With DD-RSH-CAM, we obtain for In3AlP3As (Amm2) (+2.4% biaxial strain in the (010) plane) a calculated band gap of 1.28 eV.
With optPBE-vdW, we obtain for MgB2SeS3 (Cm) (+2.25% biaxial strain in the (100) plane) a calculated band gap of 1.88 eV.
Calculations on orthorhombic intermetallic ScAgGa (Imm2) with HSE03 yield a calculated band gap of 0.00 eV.
With M08-HX, we obtain for Ga3Al5N8 (P3m1) a calculated band gap of 7.29 eV.
Calculations on rhombohedral erbium bismuth telluride Er₂BiTe (R3̄m) (at 4.5 gigapascals) with DFT-PBEsol yield a calculated band gap of 0.00 eV.
Experimentally, InSb (sphalerite, F-43m) has a band gap of 0.17 eV (300 K, direct). With r2SCANh, we obtain for orthorhombic InSb (indium antimonide) (Cmc2₁) a calculated band gap of 0.38 eV.
With hybrid DFT (HSE06), we obtain for tetragonal intermetallic CdTi₂Mo (P4/mmm) a calculated band gap of 0.00 eV.
Experiment gives unstrained GeO2 (rutile, P42/mnm) a band gap of 4.68 eV (10 K, optical absorption). With hybrid DFT (HSE06), we obtain for GeO2 (Pna21) (-1% uniaxial strain along [100]) a calculated band gap of 5.70 eV.
With hybrid DFT (HSE06), we obtain for tetragonal Ba₂MgS₂Cl₂ (I4/mmm) a calculated band gap of 3.57 eV.
With TASK, we obtain for SrBi2O4 (C2/m) (on the lattice of CaBi2O4) a calculated band gap of 3.13 eV.
Calculations on cubic intermetallic WMnMoAl (F4̄3m) (lattice fixed to that of WMnFeAl) with PBEsol+DMFT yield a calculated band gap of 0.00 eV.
Calculations on monoclinic copper hafnium sulfide Cu₂HfS₃ (C2/m) with optB88-vdW yield a calculated band gap of 0.77 eV.
Calculations on trigonal ordered MoS₀.₅SeTe₀.₅ (P3m1) with hybrid DFT (HSE06) yield a calculated band gap of 0.00 eV.
Calculations on rhombohedral nickel tin lead oxide Ni₂SnPbO₆ (R3) with hybrid DFT (HSE06) yield a calculated band gap of 2.08 eV.
With r2SCANh, we obtain for monoclinic AsBi₃P₂ (Cm) a calculated band gap of 0.67 eV.
Calculations on CsKCa2Sb2 (P4mm) with DD-r2SCANH yield a calculated band gap of 2.60 eV.
Calculations on tetragonal ZrSi₂Ge (I4/mmm) with HSEsol yield a calculated band gap of 0.00 eV.
Calculations on orthorhombic ordered Mg₀.₂₅Zn₀.₇₅Se₀.₇₅Te₀.₂₅ (Amm2) (-1.5% isotropic strain within the (001) plane) with r2SCAN+SOC yield a calculated band gap of 1.58 eV.
Calculations on rhombohedral intermetallic Pt₃Ag₅ (R3̄m) with HISS yield a calculated band gap of 0.00 eV.
Calculations on tetragonal rubidium manganese tin sulfide Rb₂MnSnS₄ (I4̄2m) with r2SCANh yield a calculated band gap of 2.98 eV.
With r2SCAN+D3(BJ)-ATM, we obtain for tetragonal Fr₂PBr₅ (I4mm) a calculated band gap of 2.63 eV.
Calculations on trigonal ordered CdS₀.₂₅Se₀.₅Te₀.₂₅ (P3m1) with CAM-B3LYP yield a calculated band gap of 3.32 eV.
Calculations on trigonal ZrSn₂S₃Se₃ (P3m1) with HSE06+D3(BJ) yield a calculated band gap of 1.04 eV.
With TASK, we obtain for rhombohedral RbTaO₃ (rubidium tantalate) (R3̄) a calculated band gap of 5.50 eV.